| Crystal | Space group | Case | Method | Remark | E_f [eV atom⁻¹] | experimental value |
|---|---|---|---|---|---|---|
| Al4TeSeO2 | No. 42 | - | GGA-PBEsol | - | -0.92 | - |
| Nb2O5 (niobium oxide) | No. 139 | - | GGA-PBE | doubtful: it includes the strain energy of another functional's geometry | -2.59 | Nb2O5 (phase not stated): formation enthalpy -1905 kJ/mol (298 K) |
| fluorite CdF2 | - | - | r²SCAN | - | -2.49 | formation enthalpy -700.4 kJ/mol (C1 (fluorite), 298.15 K) |
| Sr2TiSnO6 (strontium titanium tin oxide) | No. 87 | - | GGA-PBEsol | - | -2.80 | - |
| CdAl2Se4 | Fd-3m | - | WC | doubtful: it includes the strain energy of another functional's geometry | -0.83 | - |
| Co3Cu3Sn2 intermetallic | No. 166 | - | MACE-MPA-0 (machine-learned potential) | - | 0.10 | - |
| Zr4Cu4HgGe | Cmmm | - | GGA-PBE | doubtful: it includes the strain energy of another functional's geometry | -0.28 | - |
| CaAg2V2O7 (calcium silver vanadium oxide) | No. 139 | - | PBE+U | - | -1.94 | - |
| LaCr2Cu4 intermetallic | No. 140 | - | GGA-PBE | - | 0.18 | - |
| CaAl2TiO6 (calcium aluminum titanium oxide) | No. 121 | - | GGA-PBE | - | -2.81 | - |
| ordered Si0.5Ge0.5 | No. 156 | - | PET-OMat-S (machine-learned potential) | - | 0.03 | - |
| Sr2SeCl2 | No. 72 | - | PET-MAD-S 1.6+D3(BJ) (machine-learned potential) | - | -2.52 | - |
| ordered Mo0.5W0.5S2 | No. 187 | - | r²SCAN | doubtful: it includes the strain energy of another functional's geometry | -0.95 | - |
| V2Te2P | - | two-dimensional crystal | GGA-PBEsol | - | -0.51 | - |
| ordered Ga0.5Al0.5N | No. 160 | ordering with R3m symmetry, 12% of pairs unlike | r²SCAN | - | -1.12 | - |
| TaSiC2 | No. 156 | - | DFT-LDA | doubtful: it includes the strain energy of another functional's geometry | 0.02 | - |
| TiMoN2 (titanium molybdenum nitride) | No. 164 | - | GGA-PBE | - | -0.96 | - |
| SiGeN2O | No. 4 | - | GGA-PBEsol | - | -1.14 | - |
| α-SrSi2 | - | - | GGA-PBE | - | -0.37 | SrSi2 (I41/amd): formation enthalpy -120.9 kJ/mol, or -0.4177 eV/atom (298 K, Knudsen effusion mass spectrometry and weight loss) |
| Hf2AuCuSi4 (hafnium gold copper silicide) | No. 115 | - | PET-MAD-S 1.6 (machine-learned potential) | - | -0.42 | - |
| hexagonal Y2O3 | No. 164 | - | MACE-MPA-0+D3(BJ) (machine-learned potential) | - | -3.74 | Y2O3 (Ia-3): formation enthalpy -1908.5 kJ/mol, or -3.9561 eV/atom |
| In8P5As2Sb | No. 160 | - | r²SCAN | doubtful: it includes the strain energy of another functional's geometry | -0.33 | - |
| LaLuAl2O6 (lanthanum lutetium aluminum oxide) | No. 51 | ordering with Pmma symmetry, 33% of pairs unlike | GGA-PBE | - | -3.26 | - |
| BaSnHf2O6 (barium tin hafnium oxide) | No. 123 | - | GGA-PBE | doubtful: it includes the strain energy of another functional's geometry | -2.96 | - |
| Ba2ZrTiO6 (barium zirconium titanium oxide) | No. 123 | - | GGA-PBEsol | - | -3.29 | - |
| Hg2In intermetallic | No. 139 | - | PBE+D3(BJ) | - | -0.02 | - |
| Sc4PtZn intermetallic | No. 12 | - | GGA-PBEsol | - | -0.53 | - |
| YSc4N5 (yttrium scandium nitride) | No. 166 | - | vdW-DF-cx | doubtful: it includes the strain energy of another functional's geometry | -2.32 | - |
| Ti2AuCu | P4mm | - | GGA-PBEsol | - | -0.33 | - |
| NaTiO2 (sodium titanium oxide) | No. 160 | - | GGA-PBEsol | - | -2.49 | - |
| KNa2AgO2 | I4mm | - | GGA-PBEsol | - | -1.02 | - |
| TbFeAg intermetallic | No. 62 | - | GGA-PBE | - | 0.08 | - |